First-principles data

| crystal | functional | result | lab value |
|---|---|---|---|
| rock-salt indium nitride | DFT-PBEsol | bulk modulus 179 GPa | bulk modulus = 170 GPa |
| hexagonal close-packed magnesium | DFT-PBEsol | intrinsic resistivity at 300 K 4 μΩ cm | resistivity = 4.35 μΩ cm (hcp, 293 K) |